- CuNa2Br4 (C2/m): DFT-r2SCAN volume 28.2 Å³ per atom
- Mo4GdC4 (I4/m): DFT-r2SCAN magnetic moment per atom 0.77 μB per atom
- cubic double perovskite TaScBa2O6: DFT-PBEsol volume 13.7 Å³ per atom
- Cs4KF5 (I4/m): DFT-r2SCAN ΔHf -2.85 eV/atom
- Zn2CuNi (Fm-3m): DFT-r2SCAN B0 153 GPa
- Mg4Sb2O9 (P-3c1): DD-r²SCANH with spin-orbit coupling calculated energy gap 6.45 eV
- SrLiSb (P6_3/mmc): DFT-r2SCAN volume 28.2 Å³ per atom [lab value: SrLiSb (Pnma): volume 27.29 Å³/atom (diffraction)]
- La2PbS4 (I-42d): r²SCAN+rVV10 volume 24.1 Å³ per atom
- BaCa2Br6 (I-42m): r²SCAN+rVV10 volume 36.9 Å³ per atom
- Rh2NaO4H (P-3m1): DFT-PBEsol density 6.18 g/cm³
- RbK2AuSi4 (Pmmn): DFT-r2SCAN optical dielectric constant 8.25
- CdHgHo (Immm): DFT-r2SCAN (remark: 4f levels left out) calculated energy gap 0.00 eV